| crystal | space group | case | observed | theory | remark | result |
|---|---|---|---|---|---|---|
| HfO(CO₃) | P6̄2m, no. 189 | - | - | r2SCAN+rVV10 | - | volumetric mass density 5.13 g/cm^3; energy relative to the most stable decomposition products 135 meV atom⁻¹; E_coh per atom 6.79 eV atom⁻¹ |
| potassium vanadium telluride (KVTe₂) | Cmcm, no. 63 | - | - | r2SCAN | - | bulk elastic modulus 36 GPa |
| Mn3Cu2Be11 | Pm-3m | - | - | r2SCAN | - | volumetric mass density 4.34 g/cm^3; energy relative to the most stable decomposition products 156 meV atom⁻¹; E_coh per atom 3.74 eV atom⁻¹; density of states at the Fermi level 0.28 per eV per atom |
| YMgAsSe | Pmmn | - | - | r2SCAN+rVV10 | - | total magnetic moment per atom 0.00 μ_B/atom |
| lutetium chromium silicide (LuCr₄Si₂) | Pnnm, no. 58 | - | - | r2SCAN | - | total magnetic moment per atom 0.00 μ_B/atom |
| wurtzite LiBr | P6₃mc, no. 186 | - | LiBr (NaCl type, Fm-3m): formation enthalpy -83.9 kcal/mol (298 K) | r2SCAN+rVV10 | - | E_form -1.72 eV atom⁻¹ |
| Hf₂VRu₃ intermetallic | P3̄m1, no. 164 | - | - | r2SCAN | - | volumetric mass density 12.46 g/cm^3; energy relative to the most stable decomposition products 70 meV atom⁻¹; E_coh per atom 6.66 eV atom⁻¹; density of states at the Fermi level 0.47 per eV per atom |
| calcium cobalt carbide (Ca₃Co₁₃C₂) | P6/mmm, no. 191 | - | - | r2SCAN | - | atomic volume 12.7 Å³/atom |
| iron tin germanide (Fe₃Sn₆Ge) | C2/m, no. 12 | - | - | r2SCAN | - | atomic volume 20.5 Å³/atom |
| ordered In₀.₅Al₀.₅As | Pna2₁, no. 33 | - | - | r2SCAN+rVV10 | - | atomic volume 25.2 Å³/atom |
| RhVS4 | Pnma | - | - | r2SCAN+rVV10 | the magnetic order is undecided | total magnetic moment per atom 0.33 μ_B/atom |
| Sn₂VO₄F | P2₁/c, no. 14 | - | - | r2SCAN+rVV10 | the magnetic order is undecided | maximum local magnetic moment 1.53 μB; μ_0M_s 0.00 T; magnitude of the spin polarisation of the Fermi-level density of states 74 %; energy advantage of parallel spin alignment over the best alternative arrangement 0.0 meV per magnetic atom |
| Pd3Si2S6 | R-3m | - | - | rev-vdW-DF2 | - | volumetric mass density 3.19 g/cm^3; energy relative to the most stable decomposition products 149 meV atom⁻¹ |
| TiMnGe | P-62m | (10-11) surface, no spin | - | PBEsol | - | γ_surf 2.47 J/m² |
| Er4MgMn | F-43m | - | - | r2SCAN | - | atomic volume 26.9 Å³/atom |
| Ti₂TaO₂N₃ | Cmcm, no. 63 | (0 1 0) facet | - | r2SCAN | - | γ_surf 0.95 J/m² |
| Cu₄AuPO₄ | I4̄, no. 82 | - | - | r2SCAN+rVV10 | - | volumetric mass density 6.92 g/cm^3; energy relative to the most stable decomposition products 256 meV atom⁻¹; E_coh per atom 4.40 eV atom⁻¹ |
| cobalt gallium titanium oxide (CoGa₂TiO₆) | Pnnm, no. 58 | - | - | r2SCAN+U | - | atomic volume 10.4 Å³/atom |
| Cr2SnBi4 | P4/mbm | - | - | r2SCAN+rVV10 | - | atomic volume 25.7 Å³/atom |
| IrPtSnSiSb | P2₁, no. 4 | - | - | r2SCAN+rVV10 | - | E_form -0.54 eV atom⁻¹ |
| Ti5Mn4SnH4 | Cmmm | - | - | r2SCAN | - | total magnetic moment per atom 0.58 μ_B/atom |
| Ti₄CoIr intermetallic | P4₂/mmc, no. 131 | - | - | r2SCAN | - | E_form -0.42 eV atom⁻¹ |
| Zr2FeSi2 | P4/mbm | - | - | r2SCAN | - | volumetric mass density 5.93 g/cm^3; energy relative to the most stable decomposition products 65 meV atom⁻¹; E_coh per atom 5.83 eV atom⁻¹; density of states at the Fermi level 0.33 per eV per atom |
| CaMn4C3 | P4/mmm | - | - | PBEsol | - | atomic volume 10.8 Å³/atom |
| 6H-perovskite Ba₃LaRu₂O₉ | - | - | ordered moment 1.3 μB (for Ru, at 1.5 K, by neutron powder diffraction, on a polycrystal) | r2SCAN | the magnetic order is undecided | maximum local magnetic moment 1.36 μB; μ_0M_s 0.00 T; energy advantage of parallel spin alignment over the best alternative arrangement -10 meV per magnetic atom |
| strontium tantalum phosphide (Sr₂TaP₂) | P4/nmm, no. 129 | - | - | r2SCAN | - | E_form -0.97 eV atom⁻¹ |
| Co₂MnO₅(OH) | Cm, no. 8 | - | - | r2SCAN+rVV10 | - | atomic volume 8.2 Å³/atom |
| strontium carbide (SrC₂) | Pa3̄, no. 205 | - | SrC2 (I4/mmm): density 3.19 g/cm³ (pycnometry) | PBEsol | - | volumetric mass density 3.27 g/cm^3; energy relative to the most stable decomposition products 206 meV atom⁻¹ |
| CaLuCo2C2 | P-4m2 | double counting: fixed, bands: pbesol, kelvin: 600 | - | PBEsol+DMFT at 600 K with a fixed double counting | - | magnetic-ion PDOS normalized to the total DOS at the poorer DMFT gap edge (0 when the gap is absent or determined by a wide band) 0.00 % |
| Y2ZnRuO6 | P21/m | - | - | r2SCAN | - | maximum local magnetic moment 1.16 μB; μ_0M_s 0.00 T; energy advantage of parallel spin alignment over the best alternative arrangement -9 meV per magnetic atom |
| Sr₃As₄O₁₂Cl₂ | P3̄, no. 147 | - | - | HSE06 | - | calculated direct band gap 5.29 eV |
| sodium aluminum telluride (NaAlTe₂) | C2/c, no. 15 | - | - | r2SCAN | - | total magnetic moment per atom 0.00 μ_B/atom |